[r2SCAN+rVV10] ordered Ge0.25Si0.75 (C2/m, No. 12), uniaxial strain ε = -0.75% along [100]: computed VBM–CBM gap = 0.69 eV
[GGA-PBEsol] intermetallic RuRhCo2 (P3m1, No. 156): formation energy from the elements = 0.09 eV/atom
[revPBE] zirconium tantalum silicide (ZrTa3Si4) (Pmm2, No. 25): D(E) averaged from about 0.2 eV below to about 0.2 eV above E_F = 0.465 states/eV per atom
[DFT-LDA] tungsten rhenium telluride (WReTe4) (P-6m2, No. 187), at 1.5 GPa: D(E) averaged from about 0.2 eV below to about 0.2 eV above E_F = 0.589 states/eV per atom
[HSE06@PBE] MgTa2O6 (P42/mnm): computed E_g (direct) = 4.831 eV; vs experiment: optical gap = 4.28 eV (at an unstated temperature, from the absorption edge in transmission, on a single crystal)
[GGA-PBEsol] gold silver indium antimonide (Au3Ag2In2Sb3) (C2/m, No. 12): formation energy from the elements = 0.03 eV/atom
[PBE+D3(BJ)] 1T-hafnium diselenide (P-3m1, No. 164): lattice parameter a = 3.716 Å, lattice constant c = 6.066 Å, volumetric mass density = 7.702 g/cm3, average nearest-neighbor distance = 2.669 Å, shortest bond length from Se to its first coordination sphere = 2.669 Å, longest center-to-vertex distance in the Se coordination polyhedron = 2.669 Å; vs experiment: a = 3.75, c = 6.16 Å (X-ray diffraction), density = 7.46 g/cm³
[PET-OMat-S (machine-learned potential)] ordered Sn1.25Si0.75C (Pm, No. 6): formation energy from the elements = 0.59 eV/atom